Calculated properties

We ran TPSS on Ge1 Mg4 Se5 (#87) and found that its volume is 21.1 Å³/atom.
When GaAlN₂ (gallium aluminum nitride) (#115) (at 5 GPa) is calculated with PBEsol, the volume is 10.7 Å³/atom.
When InAl₅P₆ (indium aluminum phosphide) (#21) is calculated with PBEsol, the volume is 21.2 Å³/atom.
We ran r2SCAN+D3(BJ) on Ge1 S1 Se3 Sn1 (#6) and found that its volume is 23.8 Å³/atom.
When HfNbMo₆ intermetallic (#123) is calculated with rev-vdW-DF2, the volume is 16.3 Å³/atom.
When Hg₄RhNi intermetallic (#139) is calculated with PET-OMat-S (machine-learned potential), the volume is 21.4 Å³/atom.
We ran r2SCAN-L on BaMgPd₂In₂ intermetallic (#164) and found that its volume is 24.9 Å³/atom.
When ScCdAlO₄ (scandium cadmium aluminum oxide) (#160) is calculated with PET-OMAD-S (machine-learned potential), the volume is 11.7 Å³/atom.
We ran LDA on CsKAg₂O₄ (cesium potassium silver oxide) (#5) (remark: doubtful: it relaxed to a cell whose proportions differ from the given one's by over 8%) and found that its volume is 20.9 Å³/atom.
We ran r²SCAN on SrAl₄O₇ (strontium aluminum oxide) (#15) (uniaxially strained by +1% along [010]) and found that its volume is 13.2 Å³/atom. Experimentally, unstrained SrAl4O7 (C2/c) has a volume of 13.03 Å³/atom (diffraction).
We ran HISS on PtSi2 (Fm-3m) and found that its volume is 15.6 Å³/atom.
When TiFe₂Cr intermetallic (#123) is calculated with WC, the volume is 11.8 Å³/atom.
When As2 Ga2 P2 Si1 Zn1 (#42) is calculated with MACE-MPA-0 (machine-learned potential), the volume is 21.5 Å³/atom.
When WPd₃ intermetallic (#139) (uniaxially strained by +1% along [110]) is calculated with r²SCAN, the volume is 14.8 Å³/atom.
When Ca1 Ge1 I4 (#12) is calculated with LDA, the volume is 35.4 Å³/atom.
We ran optB88-vdW on As1 C2 Ga1 Mo4 (#187) and found that its volume is 13.6 Å³/atom.
When Co₂HfSi₂ (cobalt hafnium silicide) (#139) (at 2 GPa) is calculated with LDA, the volume is 12.5 Å³/atom.
When rock salt RaSe (#225) is calculated with PBEsol, the volume is 38.4 Å³/atom.
When As1 Cu3 S4 (#215) (uniaxially strained by +1% along [110]) is calculated with r²SCAN, the volume is 18.2 Å³/atom. In experiments on unstrained As1 Cu3 S4 (Pmn21), the volume is 18.37 Å³/atom (diffraction).
When TiGa₂Al intermetallic (#139) is calculated with LDA, the volume is 14.7 Å³/atom.
When BeZnTe₂ (beryllium zinc telluride) (#26) is calculated with PET-OMAD-S+D3(BJ) (machine-learned potential), the volume is 24.0 Å³/atom.
When Mg₅ZnTe₆ (magnesium zinc telluride) (#162) is calculated with SG4, the volume is 25.1 Å³/atom.
We ran PET-OMat-S (machine-learned potential) on Zr₃N₂ (zirconium nitride) (#167) and found that its volume is 14.5 Å³/atom.
We ran HSE06 on YNi2SiP (Fmm2) and found that its volume is 14.2 Å³/atom.